Simulation summary

Task: estimate the GGA-PBEsol result for dialuminium titanium pentaoxide (Al2TiO5) [#58] (biaxial ε_∥ = +2%, (010) plane).
Answer: theoretical smallest direct gap 3.635 eV

Q: What does MS2 give for ZrTe3Se [#40]?
A: The theoretical band gap is 0.00 eV.

Task: estimate the MACE-MPA-0+D3(BJ) (machine-learned potential) result for Al2ZnGeN4 [#6].
Answer: formation energy -0.90 eV per atom

In experiments on CdS (F-43m), the volume is 24.81 Å³/atom (diffraction).
Task: estimate the MACE-MPA-0 (machine-learned potential) result for B1 cadmium monosulfide.
Answer: volume 20.9 Å³ per atom

Q: What does r2SCAN meta-GGA give for Pt2ZrY [#123]?
A: The elastic Debye temperature is 209.9 K.

Q: What does r²SCAN+SOC give for cubic VSrO3 [#221]?
A: The density of states within about 0.2 eV of the Fermi level is 0.294 states/eV per atom, the largest spin moment on one atom is 1.014 μB and the largest orbital moment on one atom, in size is 0.023 μB.

Task: estimate the WC result for Ga8Mn3Hf [#156] (under an applied pressure of 3 GPa).
Answer: density of states within about 0.4 eV of the Fermi level 0.479 states/eV per atom, spin polarisation near the Fermi level -3.83 % and largest spin moment on one atom 3.523 μB

Q: What does optB88-vdW give for RbTl2TaSe4 [I-42m]?
A: The mean electron effective mass is 1.07 electron masses.

Q: What does PET-OMat-S (machine-learned potential) give for Ta8Co2AlGa [P422] (-2% biaxial strain in the (001) plane)?
A: The volume is 16.1 Å³ per atom.

When Y2O3 (cubic, Ia-3) is measured, the band gap is 5.6 eV.
Task: estimate the LDA (VWN) result for Y2O3 [R-3c].
Answer: theoretical band gap 4.34 eV

Q: What does GGA-PBEsol give for Ga3Cd [#65]?
A: The density of states within about 0.2 eV of the Fermi level is 0.338 states/eV per atom and the mean Fermi velocity is 12.24 10⁵ m/s.

Q: What does vdW-DF give for GaAl2Zn3Ir6 [#65] (remark: doubtful: it includes the strain energy of another functional's geometry)?
A: The formation energy is -0.50 eV per atom.

Task: estimate the SCAN result for FeCaSrMgO6 [#216].
Answer: net magnetic moment 0.40 μB per atom

Q: What does PBEsol+U+SOC give for Pr5P4S [#71]?
A: The net magnetic moment is 1.00 μB per atom.

Q: What does SOGGA11 give for Ag10Te4SeS [#5] (under an applied pressure of 4.5 GPa)?
A: The theoretical band gap is 0.00 eV.

Q: What does r2SCAN meta-GGA give for AlInBi4Se8 [P2/m] (+2% uniaxial strain along [100], other dimensions held)?
A: The density of states within about 0.4 eV of the Fermi level is 0.362 states/eV per atom, the energy relative to the unstrained cell is 1.817 meV/atom and the uniaxial stress, positive in tension is 0.897 GPa.